ZrSi5N8 (I-4) | HSE06@PBE | computed band gap: 4.73 eV
Ge1 P1, free-standing 2D crystal | PBEsol | mean electron effective mass: 0.26 electron masses
niobium telluride (Nb4Te3) (R-3m, No. 166) | PBEsol | density of states within about 0.2 eV of the Fermi level: 1.090 states/eV per atom
Ni | PET-OMat-S (machine-learned potential) | bulk modulus: 207 GPa [measured: bulk modulus = 177.3 GPa (293 K, unmagnetised, soft)]
lanthanum titanium tantalum oxide (LaTiTaO6) (Pna21, No. 33), -2.25% (001) biaxial strain, out-of-plane dimension fixed | PET-OMAD-S+D3(BJ) (machine-learned potential) | energy relative to the unstrained cell: 14.89 meV/atom | mean in-plane stress, positive in tension: -9.025 GPa
nickel cobalt boride (NiCoB2) (Pmn21, No. 31) | MACE-MPA-0 (machine-learned potential) | lowest optical phonon at the zone centre (negative if imaginary): 161.5 cm⁻¹
cesium vanadium oxide (CsVO3) (Pbcm, No. 57) | PBE+U | net magnetic moment: 0.00 μB per atom
defect chalcopyrite CdAl2S4 (I-4), +2.4% biaxial strain in the (110) plane, other dimensions held | SCAN | computed smallest direct gap: 3.215 eV [measured: CdAl2S4 (I-4): optical gap = 3.94 eV (assuming a direct transition, at 85 K, from optical transmittance and reflectance, on a single crystal)]
rhombohedral Sb (R-3m, No. 166) | PBE | lattice constant a: 4.368 Å | density: 6.410 g/cm³ | mean distance to the nearest neighbour: 2.945 Å | shortest distance from Sb to its first shell of neighbours: 2.945 Å | longest distance from Sb to its first shell of neighbours: 2.945 Å [measured: a = 4.307, c = 11.273 Å (A7, 299 K), density = 6.68 g/cm³ (grey, 293 K)]
Zn2GeSiN4 (Pc), +1% biaxial strain in the (100) plane, other dimensions held | PET-OMat-S (machine-learned potential) | energy relative to the unstrained cell: 3.016 meV/atom | mean in-plane stress, positive in tension: 4.188 GPa
CoTi2Al (R3m) | PBE | density: 4.999 g/cm³ | mean distance to the nearest neighbour: 2.581 Å | lattice constant a: 2.878 Å | lattice constant c: 25.23 Å | mean distance from the Ti site to its 12 nearest neighbours: 2.819 Å
zincblende SiGe (F-43m, No. 216) | PBEsol | volume: 21.4 Å³ per atom
copper gallium aluminum oxide (Cu2GaAlO4) (P2/m, No. 10), P = 7.5 GPa | PBE+D3 | mean electron effective mass: 0.55 electron masses
lanthanum scandium iron oxide (La2ScFeO6) (R-3, No. 148) | PBE | largest spin moment on one atom: 3.884 μB
In4 P3 Sb1 (P-43m, No. 215) | LDA | volume: 26.8 Å³ per atom
Al2SeS (P-6m2) | PBE+D3(BJ) | lowest optical phonon at the zone centre (negative if imaginary): 24.46 cm⁻¹ | mean electronic relative permittivity: 6.350 | long-wavelength refractive index (mean over directions): 2.520 | birefringence (extraordinary less ordinary index): -0.336
SnSiO4 (F-43m), on the lattice of GeSiO4 | PBE | mean distance from the Sn site to its 4 nearest neighbours: 1.807 Å
Pd-Au-Sn compound Pd5AuSn2 (Amm2, No. 38), P = 8 GPa | optB88-vdW | volume: 16.3 Å³ per atom
Hf2GeSiO8 (I-4), +3% uniaxial strain along [100], other dimensions held | PBEsol (remark: doubtful) | mean electron effective mass: 1.18 electron masses
lanthanum lutetium aluminum oxide (LaLuAl2O6) (I-42m, No. 121), +3.6% uniaxial deformation along [001] | PBE | lattice constant a: 5.232 Å | lattice constant c: 7.835 Å | density: 7.183 g/cm³ | mean distance to the nearest neighbour: 2.019 Å | shortest distance from Al to its first shell of neighbours: 1.904 Å | longest distance from Al to its first shell of neighbours: 1.959 Å
GaAl2Sb3 (I-4m2), +1% uniaxial strain along [001] | PBE0 | computed smallest direct gap: 2.123 eV
Cd6S3Se2Te (P31m), -3% uniaxial strain along [1-100] | PBE0@PBE | computed smallest direct gap: 1.886 eV
Ta3CN2 (C2/m), +1% uniaxial strain along [100], other dimensions held | r²SCAN | mean distance to the nearest neighbour: 2.181 Å
O8 Si3 Ti1 (P3m1, No. 156), (10-10) biaxial strain, ε = +3% | PBEsol | hole mass (harmonic mean over directions): 1.437 m_e | energy relative to the unstrained cell: 19.30 meV/atom | mean in-plane stress, positive in tension: 5.586 GPa
In4PAs2Sb (R3m), -2.25% biaxial strain in the (0001) plane | GFN1-xTB (tight binding) | energy relative to the unstrained cell: 7.489 meV/atom | mean in-plane stress, positive in tension: -1.848 GPa
I1 Mg1 Sc1 Se2 (I-4m2, No. 119) | PBEsol | volume: 28.9 Å³ per atom
Bi1 Ga3 N2 (I-4m2, No. 119) | PBE | formation energy: -0.05 eV per atom
θ-TaN (P-6m2, No. 187) | revPBE | density of states within about 0.2 eV of the Fermi level: 0.033 states/eV per atom
Cu-Au-Sn compound CuAuSn8 (C222, No. 21) | PBEsol | density: 8.336 g/cm³ | mean distance to the nearest neighbour: 2.773 Å | mean distance from the Cu site to its 8 nearest neighbours: 2.764 Å
MnAl (Pm-3m) | r²SCAN (remark: not the ground state) | largest spin moment on one atom: 3.166 μB [measured: MnAl (τ, P4/mmm): ordered moment = 1.94 μB (for Mn)]
Pt2Si (P63/mmc), at 20 GPa | r²SCAN | volume: 13.6 Å³ per atom [measured: Pt2Si (I4/mmm) at ambient pressure: volume = 15.49 Å³/atom (diffraction)]
Br1 Cl1 F2 Pb2 (P4mm, No. 99), -1.5% uniaxial deformation along [100] | HSE06 | computed smallest direct gap: 4.091 eV